Simulation summary

According to HSE, K2BeF4 in F-43m has a formation energy of -2.92 eV per atom.

According to r²SCAN, Fe3AlGe2 in P6/mmm has a volume per atom of 14.7 Å3/atom.

According to r2SCAN+U+rVV10, CuNi(OH)6 in P1 has a crystallographic density D_x of 3.95 g/cm3 and an energy above the convex hull of competing phases of 46 meV/atom.

At the r2SCAN+rVV10 level, Pd3As5Br21 in P-1 shows a formation energy of -0.43 eV per atom.

According to r2SCAN+U, Li2FeSiO4 in I212121 has a formation energy of -2.47 eV per atom.

At the r²SCAN level, Cs4AgH3 in Pm-3m shows a net magnetization of 0.00 μB per atom.

According to HSE, KNaPdS2 in Pmmn has a calculated smallest direct gap of 2.56 eV.

At the r2SCAN+rVV10 level, NaPdF6 in R-3 shows a formation energy of -1.74 eV per atom.

At the GGA-PBE level, EuTa2O6 in P-31m shows a maximum atomic magnetic moment μ_max of 6.62 Bohr magnetons, a saturation magnetization of 0.63 T and an energy of the lowest non-ferromagnetic order relative to the ferromagnetic state of 1 meV per magnetic atom.

According to GGA-PBE, DyMgCu2 in Fm-3m has a formation energy of -0.21 eV per atom.

At the HSE level, AgReO4 in I41/amd shows a calculated energy band gap of 4.28 eV.

According to r²SCAN, wurtzite ZnS in P63mc has a formation energy of -0.98 eV per atom. When ZnS (F-43m) is measured, the formation enthalpy is -206.1 kJ/mol.

At the r2SCAN+rVV10 level, alpha-BiBr shows a volume per atom of 34.6 Å3/atom. As measured, BiBr (C2/m) has a volume of 33.90 Å³/atom (diffraction).

At the r2SCAN+rVV10 level, NaYSi2O4(OH)4 in P21 shows a volume per atom of 9.4 Å3/atom.

At the HSE level, Cs2CaYBr6 in P-3m1 shows a calculated smallest direct gap of 1.59 eV.

At the LAK level, Cs4Ba3Mg10P10 in Amm2 shows a formation energy of -0.91 eV per atom.

At the GGA-PBE level, FeAlF5 in Immm shows a crystallographic density D_x of 3.44 g/cm3, an energy above the convex hull of competing phases of 35 meV/atom and an atomisation energy per atom of 4.83 eV per atom.

According to r²SCAN, Cu7O8 in Fmmm has a formation energy of -0.68 eV per atom.

At the r²SCAN level, low-temperature Li3AsO4 shows a crystallographic density D_x of 3.20 g/cm3, an energy above the convex hull of competing phases of -146 meV/atom and an atomisation energy per atom of 4.46 eV per atom. Experimentally, it has a density of 3.07 g/cm³ (orthorhombic, 288 K).

At the GGA-PBE level, Na3FeF6 in P21/c shows a calculated energy band gap of 1.70 eV.

According to r2SCAN+rVV10, NbMoO3Cl5 in Cm has a crystallographic density D_x of 2.98 g/cm3 and an atomisation energy per atom of 4.56 eV per atom.

At the HSE level, LiScPdSn in F-43m shows a calculated smallest direct gap of 1.18 eV and a crystallographic density D_x of 6.75 g/cm3.

According to r²SCAN, YBe2Si2 in I4/mmm (non-spin-polarized) has a calculated energy band gap of 0.00 eV.

According to r2SCAN+U, NaBaFeIrO6 in R3 has a volume per atom of 12.2 Å3/atom.

At the HSE level, CrVO4 in I41md shows a formation energy of -2.28 eV per atom.

At the r²SCAN level, CsCuMnF6 in C2/c shows a crystallographic density D_x of 4.33 g/cm3, an energy above the convex hull of competing phases of -2 meV/atom and an atomisation energy per atom of 4.08 eV per atom.

At the r²SCAN level, NaScSe2 in P21/m shows a weight loss as selenium in the first decomposition step of 17.5 %.

At the GGA-PBE level, cubic Rb2SiF6 in Fm-3m shows a net magnetization of 0.00 μB per atom.

According to r²SCAN, LaAgAl in Pnma has a formation energy of -0.40 eV per atom.

According to r2SCAN+U, Mg4Mn5V6O24 in I-4 has a maximum atomic magnetic moment μ_max of 4.29 Bohr magnetons, a saturation magnetization of 0.13 T and an energy of the lowest non-ferromagnetic order relative to the ferromagnetic state of -4 meV per magnetic atom.

At the r²SCAN level, Li3Ga(BO3)2 in P-1 shows a net magnetization of 0.00 μB per atom.

According to GGA-PBEsol, LuY2O4Br in Cmcm has a crystallographic density D_x of 6.23 g/cm3.